Computed values

According to AM05, the Sr-Cu compound SrCu<sub>5</sub> (F-43m) has a density of states within about 0.2 eV of the Fermi energy of 0.574 states/eV per atom.
According to DFT (PBEsol), the Ba-Mg-Cu compound BaMg<sub>2</sub>Cu<sub>2</sub> (I4/mmm) has a density of states within about 0.2 eV of the Fermi energy of 0.575 states/eV per atom, a Voigt–Reuss–Hill shear modulus of 16.94 GPa, a modulus of elasticity (Hill average) of 44.75 GPa, a C<sub>11</sub> of 58.92 GPa, a C<sub>12</sub> of 31.39 GPa and a C<sub>13</sub> of 33.15 GPa.
According to r2SCAN meta-GGA, Sr3ZnO (Pm-3m) has a density of states within about 0.2 eV of the Fermi energy of 0.869 states/eV per atom.
According to rSCAN, La2Co3Ge (R-3m) (on the lattice of La2Rh3Ge) has a density of states within about 0.2 eV of the Fermi energy of 0.797 states/eV per atom.
At the DFT (PBEsol) level, Ni2CuZn4 (I4/mmm) shows a density of states within about 0.2 eV of the Fermi energy of 0.328 states/eV per atom, a Voigt–Reuss–Hill shear modulus of 35.46 GPa, a modulus of elasticity (Hill average) of 97.79 GPa, a C<sub>11</sub> of 141.1 GPa, a C<sub>12</sub> of 135.2 GPa and a C<sub>13</sub> of 122.0 GPa.
According to DFT-LDA, ZrMoSi2 (P21/m) (on the lattice of ZrTiSi2) has a density of states within about 0.2 eV of the Fermi energy of 0.723 states/eV per atom.
According to r2SCAN meta-GGA, rubidium palladium fluoride (Rb<sub>2</sub>PdF<sub>5</sub>) (P4/mmm) (+2.4% equibiaxial strain in (100)) has a density of states within about 0.2 eV of the Fermi energy of 0.073 states/eV per atom, a strain energy of 5.444 meV/atom and an average in-plane stress (tensile positive) of 1.780 GPa.
At the LAK level, the Mg-Zn-Cd compound Mg<sub>3</sub>ZnCd (Imm2) shows a density of states within about 0.2 eV of the Fermi energy of 0.271 states/eV per atom.
According to DFT (PBEsol), tin titanium oxide (SnTi<sub>2</sub>O) (Cmmm) has a density of states within about 0.2 eV of the Fermi energy of 0.394 states/eV per atom and a Fermi velocity averaged over the Fermi surface of 3.732 10⁵ m/s.
At the DFT (PBEsol) level, Ti6Cd2Cu (Fmmm) (+0.75% uniaxial strain along [010]) shows a density of states within about 0.2 eV of the Fermi energy of 0.839 states/eV per atom, a strain energy of 0.106 meV/atom and an axial stress under uniaxial loading (tensile positive) of 0.246 GPa.
According to HSE06 hybrid DFT, WRh2Al (P4/mmm) has a density of states within about 0.2 eV of the Fermi energy of 0.173 states/eV per atom and a Fermi velocity averaged over the Fermi surface of 10.39 10⁵ m/s.
According to r²SCAN+SOC, Mg2La2Ag3AuAl2 (C2) has a density of states within about 0.2 eV of the Fermi energy of 0.709 states/eV per atom.
According to HSE06 hybrid DFT, hcp Ni (P6<sub>3</sub>/mmc) (sheared by +4.5% between the [1-100] and [11-20] axes) (remark: doubtful: the cell isn't fully relaxed) has a density of states within about 0.2 eV of the Fermi energy of 0.366 states/eV per atom, a spin polarization around the Fermi energy of -41.38 %, a maximum local spin moment of 0.960 Bohr magnetons, a strain energy of 48.51 meV/atom and a σ<sub>shear</sub> of 11.58 GPa. When unstrained Ni (Fm-3m) is measured, the ordered moment is 0.6 μB (for Ni, reduced to saturation at 0 K).
At the MS2 level, PdLaGe<sub>2</sub>Si (I4mm) shows a density of states within about 0.2 eV of the Fermi energy of 0.261 states/eV per atom.
According to PBEsol+SOC, the Co-Pd-Pt compound Co<sub>2</sub>PdPt<sub>5</sub> (I4/mmm) ([001] axis strained uniaxially by +2.4%) has a density of states within about 0.2 eV of the Fermi energy of 1.472 states/eV per atom, a maximum local spin moment of 1.943 Bohr magnetons and a maximum magnitude of the site-projected orbital moment of 0.094 Bohr magnetons.
According to WC, calcium cobalt fluoride (CaCoF<sub>6</sub>) (R-3m) has a density of states within about 0.2 eV of the Fermi energy of 0.645 states/eV per atom, a spin polarization around the Fermi energy of -99.92 % and a maximum local spin moment of 0.726 Bohr magnetons.
According to LAK, the Ru-Co-Ni-Al compound RuCoNiAl<sub>3</sub> (P4mm) (+2% equibiaxial strain in (110)) has a density of states within about 0.2 eV of the Fermi energy of 0.330 states/eV per atom.
At the BLYP level, the Ba-Sr-La compound BaSr<sub>2</sub>La (P4/mmm) (remark: doubtful: it relaxed to a cell whose proportions differ from the given one's by over 8%) shows a density of states within about 0.2 eV of the Fermi energy of 1.462 states/eV per atom and a Fermi velocity averaged over the Fermi surface of 2.087 10⁵ m/s.
At the r²SCAN+SOC level, ruthenium silicide (RuSi) (P4/nmm) (in the PtSi lattice) shows a density of states within about 0.2 eV of the Fermi energy of 0.675 states/eV per atom, a maximum local spin moment of 0.703 Bohr magnetons and a maximum magnitude of the site-projected orbital moment of 0.005 Bohr magnetons.
At the HSEsol level, beta-MoGe<sub>2</sub> shows a density of states within about 0.2 eV of the Fermi energy of 0.069 states/eV per atom.
According to HISS, cerium aluminum nitride (Ce<sub>3</sub>AlN) (Pm-3m) has a density of states within about 0.2 eV of the Fermi energy of 0.323 states/eV per atom, a spin polarization around the Fermi energy of 1.02 % and a maximum local spin moment of 0.972 Bohr magnetons.
According to DFT-LDA, iron sulfide (FeS) (P4/nmm) has a density of states within about 0.2 eV of the Fermi energy of 0.531 states/eV per atom and a Fermi velocity averaged over the Fermi surface of 3.127 10⁵ m/s.
According to DFT (PBEsol), the Mg-Y-Ni-Cu compound MgYNiCu (F-43m) (in the MgScNiCu lattice) has a density of states within about 0.2 eV of the Fermi energy of 0.578 states/eV per atom, a Fermi velocity averaged over the Fermi surface of 5.696 10⁵ m/s, a maximum local spin moment of 0.000 Bohr magnetons, an isotropically averaged Drude plasma energy of 5.633 eV and an orientationally averaged ρλ figure of merit of 9.419 10⁻¹⁶ Ω m².
According to DFT (PBEsol), L12 Co<sub>3</sub>Ti (Pm-3m) (+1.2% equibiaxial strain in (110)) has a density of states within about 0.2 eV of the Fermi energy of 1.245 states/eV per atom, a Fermi velocity averaged over the Fermi surface of 2.321 10⁵ m/s, a spin polarization around the Fermi energy of -56.06 %, a maximum local spin moment of 1.045 Bohr magnetons, a strain energy of 3.399 meV/atom and an average in-plane stress (tensile positive) of 4.390 GPa.